At the PBE level, tantala (Ta2O5) [Pmmn] shows a density of 7.414 g/cm³, a mean distance to the nearest neighbour of 1.912 Å, a lattice constant a of 3.864 Å, a lattice constant b of 13.11 Å and a lattice constant c of 3.909 Å. Experimentally, Ta2O5 (rhombic) has a density of 8.2 g/cm³.
At the PBEsol level, LiNbO3 [Amm2] shows a density of 4.003 g/cm³, a mean distance to the nearest neighbour of 1.875 Å, a lattice constant a of 3.857 Å, a lattice constant b of 5.482 Å, a lattice constant c of 5.801 Å and a mean distance from the Li site to its 12 nearest neighbours of 2.781 Å. When LiNbO3 (trigonal, R3c) is measured, the density is 4.64 g/cm³ (X-ray density).
At the PBEsol level, ZrTaHfN3 [P3m1] shows a density of 12.21 g/cm³, a mean distance to the nearest neighbour of 2.217 Å, a lattice constant a of 3.165 Å, a lattice constant c of 7.723 Å and a mean distance from the Zr site to its 6 nearest neighbours of 2.276 Å.
At the PBE level, rock-salt PbTe [Fm-3m] shows a density of 7.843 g/cm³, a mean distance to the nearest neighbour of 3.285 Å, a lattice constant a of 6.569 Å and a mean distance from the Pb site to its 6 nearest neighbours of 3.285 Å. When it is measured, the density is 8.16 g/cm³ (given as specific gravity) and a = 6.461 Å (single crystal, undoped).
According to PBEsol, WTiGe [P-62m] has a density of 10.92 g/cm³, a mean distance to the nearest neighbour of 2.583 Å, a lattice constant a of 6.997 Å, a lattice constant c of 3.274 Å and a mean distance from the W site to its 12 nearest neighbours of 2.841 Å.
According to PBE, L10 HgPt has a density of 18.09 g/cm³, a mean distance to the nearest neighbour of 2.917 Å, a lattice constant a of 3.029 Å, a lattice constant c of 3.959 Å and a mean distance from the Pt site to its 12 nearest neighbours of 2.954 Å. As measured, it has a = 2.971, c = 3.825 Å (diffraction).
At the PBEsol level, NbTiPb2O6 [P4/mmm] shows a density of 8.556 g/cm³, a mean distance to the nearest neighbour of 2.130 Å, a lattice constant a of 3.984 Å, a lattice constant c of 7.963 Å and a mean distance from the Pb site to its 12 nearest neighbours of 2.819 Å.
According to PBE, Ni4MnFe3 [I4/mmm] has a density of 8.238 g/cm³, a mean distance to the nearest neighbour of 2.528 Å, a lattice constant a of 5.101 Å, a lattice constant c of 7.084 Å and a mean distance from the Fe site to its 12 nearest neighbours of 2.535 Å.
At the rVV10 level, PtMoTe4 [P-6m2] shows a density of 8.213 g/cm³, a mean distance to the nearest neighbour of 2.772 Å, a lattice constant a of 3.709 Å, a lattice constant c of 13.60 Å and a mean distance from the Te site to its 3 nearest neighbours of 2.772 Å.
According to PBE, LaCrO3 [Pm-3m] (remark: not the ground state) has a density of 6.698 g/cm³, a mean distance to the nearest neighbour of 2.110 Å, a lattice constant a of 3.898 Å and a mean distance from the Cr site to its 6 nearest neighbours of 1.949 Å. As measured, it has a = 3.9 Å (diffraction). As measured, LaCrO3 (perovskite, Pnma) has a density of 6.74 g/cm³.
At the PBEsol level, matlockite-type BaFBr [P4/nmm] shows a density of 5.261 g/cm³, a mean distance to the nearest neighbour of 2.898 Å, a lattice constant a of 4.483 Å, a lattice constant c of 7.420 Å and a mean distance from the Ba site to its 4 nearest neighbours of 2.660 Å. Experimentally, BaFBr (P4/nmm) has a density of 4.96 g/cm³ (291 K) and a = 4.508 Å.
According to PBE, scandium tantalate (ScTaO4) [P-4m2] has a density of 7.428 g/cm³, a mean distance to the nearest neighbour of 2.019 Å, a lattice constant a of 3.514 Å, a lattice constant c of 5.247 Å and a mean distance from the Sc site to its 4 nearest neighbours of 2.058 Å.
At the PBE level, ordered Ta0.5Nb0.5C [P-6m2] shows a density of 9.351 g/cm³, a mean distance to the nearest neighbour of 2.149 Å, a lattice constant a of 3.723 Å, a lattice constant c of 13.22 Å and a mean distance from the C site to its 4 nearest neighbours of 2.161 Å.
According to PBE, Ge2HfN4 [P21/m] has a density of 6.372 g/cm³, a mean distance to the nearest neighbour of 1.899 Å, a lattice constant a of 8.133 Å, a lattice constant b of 3.228 Å, a lattice constant c of 8.330 Å and a β of the conventional cell of 115.1 °.
According to PBEsol, ordered TlBr0.5I0.5 [P4/mmm] has a density of 6.662 g/cm³, a mean distance to the nearest neighbour of 3.369 Å, a lattice constant a of 4.764 Å, a lattice constant c of 6.760 Å and a mean distance from the Tl site to its 6 nearest neighbours of 3.373 Å.
At the PBEsol level, rock-salt ZnO [Fm-3m] shows a density of 6.923 g/cm³, a mean distance to the nearest neighbour of 2.137 Å, a lattice constant a of 4.274 Å and a mean distance from the Zn site to its 6 nearest neighbours of 2.137 Å. When it is measured, the density is 6.91 g/cm³ (rock salt) and a = 4.27 Å (rock salt, 298 K, high-pressure phase, extrapolated to zero pressure, high-pressure X-ray diffraction).